* La2MnCoGe2 [P-4m2]: DFT (PBEsol) (remark: doubtful: the average over energy may be far from the value at the Fermi level itself, and can even change the other way) DOS within ~0.4 eV of E_F 0.896 states/eV per atom, spin polarization near E_F -24.86 %
* simple hexagonal Sn: TPSS DOS within ~0.4 eV of E_F 0.502 states/eV per atom
* trigonal TaNbS2Se2 [P3m1, no. 156], (2+2) SL: PBE+D3(BJ) (remark: doubtful) DOS within ~0.4 eV of E_F 0.668 states/eV per atom
* ZnCdTi2C2Se2 [Pmm2], 2 + 2 superlattice: DFT-LDA DOS within ~0.4 eV of E_F 0.173 states/eV per atom
* orthorhombic Ag5CuInSn [Pmm2, no. 25], (1+1) SL: rSCAN DOS within ~0.4 eV of E_F 0.277 states/eV per atom
* trigonal NaTi2O3 [P-3m1, no. 164]: revPBE (remark: doubtful: the average over energy may be far from the value at the Fermi level itself, and can even change the other way) DOS within ~0.4 eV of E_F 0.350 states/eV per atom
* Ti2AlBi [Pmma]: SCAN DOS within ~0.4 eV of E_F 0.738 states/eV per atom
* Nb4CN2 [I-4m2]: DFT (PBEsol) DOS within ~0.4 eV of E_F 0.452 states/eV per atom
* cubic Nb6GaSb [Pm-3, no. 200], (1+1) SL: DFT (PBE) (remark: doubtful) DOS within ~0.4 eV of E_F 1.053 states/eV per atom
* monoclinic Ta2HfNbV2C4 [Pm, no. 6], (1+1) SL: MS2 DOS within ~0.4 eV of E_F 0.309 states/eV per atom
* trigonal InAlPSb [P3m1, no. 156]: DFT (PBE) DOS within ~0.4 eV of E_F 0.119 states/eV per atom
* hcp Co [P63/mmc]: DFT (PBE) DOS within ~0.4 eV of E_F 0.888 states/eV per atom, spin polarization near E_F -60.73 %, largest single-site spin moment (m_max) 1.628 Bohr magnetons; vs experiment: ordered moment = 1.71 μB (powder, for Co)
* trigonal VWSi2C4 [P3m1, no. 156], (2+2) SL: DFT-LDA DOS within ~0.4 eV of E_F 0.490 states/eV per atom
* Fe2NiPtB4 [Pm], 1 + 1 superlattice: DFT (PBEsol) DOS within ~0.4 eV of E_F 0.458 states/eV per atom, spin polarization near E_F -12.76 %, largest single-site spin moment (m_max) 0.432 Bohr magnetons
* monoclinic HfSn3Se4S4 [Cm, no. 8], (2+2) SL: optB88-vdW (remark: doubtful) DOS within ~0.4 eV of E_F 0.140 states/eV per atom
* ZrTi2VSi4 [Pmmm]: r2SCAN+rVV10 DOS within ~0.4 eV of E_F 0.548 states/eV per atom
* monoclinic TaMoS4 [Cm, no. 8]: optB88-vdW DOS within ~0.4 eV of E_F 0.493 states/eV per atom
* tetragonal DyLuPt2Bi2 [P-4m2, no. 115], (1+1) SL: DFT (PBE) DOS within ~0.4 eV of E_F 0.981 states/eV per atom, spin polarization near E_F -81.18 %, largest single-site spin moment (m_max) 4.625 Bohr magnetons
* tetragonal SrPd2AsP [I4mm, no. 107]: DFT-LDA DOS within ~0.4 eV of E_F 0.417 states/eV per atom
* In4Al2PNSb4 [P-4m2], 1 + 1 superlattice: DFT (PBEsol) DOS within ~0.4 eV of E_F 0.149 states/eV per atom
* hexagonal AgAuYTlO4 [P-6m2, no. 187], (2+2) SL: BLYP (remark: doubtful) DOS within ~0.4 eV of E_F 0.097 states/eV per atom
* TiNbCo2Pt2Al2 [Pmmm], 1 + 1 superlattice: DFT (PBEsol) (remark: doubtful: the average over energy may be far from the value at the Fermi level itself, and can even change the other way) DOS within ~0.4 eV of E_F 0.982 states/eV per atom
* monoclinic AlInGa2N2As2 [Pm, no. 6], (1+1) SL: WC DOS within ~0.4 eV of E_F 0.113 states/eV per atom
* orthorhombic ZrTaSi2 [Pmn21, no. 31]: DFT (PBEsol) DOS within ~0.4 eV of E_F 0.433 states/eV per atom